{"compound": "hexagonal Laves phase TaFe2", "method": "vdW-DF3-opt2", "magnetic moment [μB/atom]": 0.14}
{"compound": "cementite (Fe3C)", "space_group": "Pnma", "expt.": "saturation moment per atom 1.2 μB (cementite, 291 K, average per Fe atom at 18 C)", "method": "DFT-HSE06", "magnetic moment [μB/atom]": 2.10}
{"compound": "Th3P4-type La3Se4", "method": "optB88-vdW", "magnetic moment [μB/atom]": 0.00}
{"compound": "orthorhombic EuF3", "method": "rev-vdW-DF2", "magnetic moment [μB/atom]": 1.50}
{"compound": "Heusler Rh2MnGe", "expt.": "saturation moment per atom 1.155 μB (saturation magnetisation)", "method": "DFT-PBEsol", "remark": "in its own antiferromagnetic order", "magnetic moment [μB/atom]": 0.00}
{"compound": "orthorhombic CeTe3", "space_group": "Cmcm", "method": "r²SCAN+D4", "remark": "in its own antiferromagnetic order", "magnetic moment [μB/atom]": 0.00}
{"compound": "PdCrO2", "space_group": "R-3m", "method": "PBE0", "remark": "in its own antiferromagnetic order", "magnetic moment [μB/atom]": 0.00}
{"compound": "full-Heusler Ni2MnSn", "expt.": "saturation moment per atom 1.002 μB (low-temperature magnetization)", "method": "revPBE+D3", "remark": "D3 may have made this false", "magnetic moment [μB/atom]": 1.01}
{"compound": "MnGeO3", "space_group": "Pbca", "method": "MS2", "remark": "in its own antiferromagnetic order", "magnetic moment [μB/atom]": 0.00}
{"compound": "monazite EuPO4", "method": "BLYP", "magnetic moment [μB/atom]": 1.00}
{"compound": "A15 V3Si", "space_group": "Pm-3n", "method": "AM05", "magnetic moment [μB/atom]": 0.00}
{"compound": "Cu12Sb4S13", "space_group": "I-43m", "method": "r²SCAN+rVV10", "magnetic moment [μB/atom]": 0.07}
{"compound": "CsCl-type ZrCo", "method": "rev-vdW-DF2", "remark": "in its own antiferromagnetic order", "magnetic moment [μB/atom]": 0.00}
{"compound": "2-MnP4", "space_group": "P-1", "method": "DFT-HSE06", "magnetic moment [μB/atom]": 0.00}
{"compound": "orthorhombic CrB", "method": "r²SCAN-L", "magnetic moment [μB/atom]": 0.00}
{"compound": "B1 CeN", "method": "r²SCAN+D4", "magnetic moment [μB/atom]": 0.34}
{"compound": "YbB6", "space_group": "Pm-3m", "method": "SCAN", "magnetic moment [μB/atom]": 0.00}
{"compound": "kagome Fe3Sn2", "space_group": "R-3m", "expt.": "net moment 1.26 μB/atom (roughly, at 5 K, by magnetometry, on a single crystal)", "method": "DFT-PBEsol", "magnetic moment [μB/atom]": 1.19}
{"compound": "RuO2", "space_group": "Pa-3", "method": "revTPSS", "magnetic moment [μB/atom]": 0.00}
{"compound": "Mo3Sb7", "space_group": "Im-3m", "method": "DFT-PBE", "magnetic moment [μB/atom]": 0.00}
{"compound": "tetragonal GdC2", "space_group": "I4/mmm", "method": "vdW-DF3-opt2", "remark": "in its own antiferromagnetic order", "magnetic moment [μB/atom]": 0.00}
{"compound": "C16 Zr2Ni", "space_group": "I4/mcm", "method": "vdW-DF-cx", "magnetic moment [μB/atom]": 0.00}
{"compound": "hexagonal Fe2(SeO3)3", "space_group": "P63/m", "method": "revPBE", "remark": "in its own antiferromagnetic order", "magnetic moment [μB/atom]": 0.00}
{"compound": "LiMnPO4", "space_group": "Pnma", "method": "DFT (LDA)", "remark": "in its own antiferromagnetic order", "magnetic moment [μB/atom]": 0.00}
{"compound": "CsCl-type ZrIr", "method": "revPBE+D3", "magnetic moment [μB/atom]": 0.00}
{"compound": "Eu3S4", "space_group": "I-43d", "method": "rev-vdW-DF2", "magnetic moment [μB/atom]": 2.71}
{"compound": "C15 HfCo2", "space_group": "Fd-3m", "method": "optB88-vdW", "magnetic moment [μB/atom]": 0.21}
{"compound": "C15 ZrCo2", "space_group": "Fd-3m", "method": "revTPSS", "magnetic moment [μB/atom]": 0.10}
{"compound": "alpha-Fe2O3", "space_group": "R-3c", "expt.": "saturation moment per atom 0.002 μB (α (hematite), in a saturating field, along perpendicular to [111], weak ferromagnetic moment of canted antiferromagnet)", "method": "vdW-DF-cx", "remark": "in its own antiferromagnetic order", "magnetic moment [μB/atom]": 0.00}
{"compound": "V2GeC", "space_group": "P63/mmc", "method": "DFT-r2SCAN", "magnetic moment [μB/atom]": 0.00}
{"compound": "green phase BaEr2CuO5", "method": "DFT-HSE06", "remark": "in its own antiferromagnetic order; 4f moments left out", "magnetic moment [μB/atom]": 0.00}
{"compound": "orthorhombic Sr2Co2O5", "space_group": "Ima2", "method": "AM05", "magnetic moment [μB/atom]": 0.05}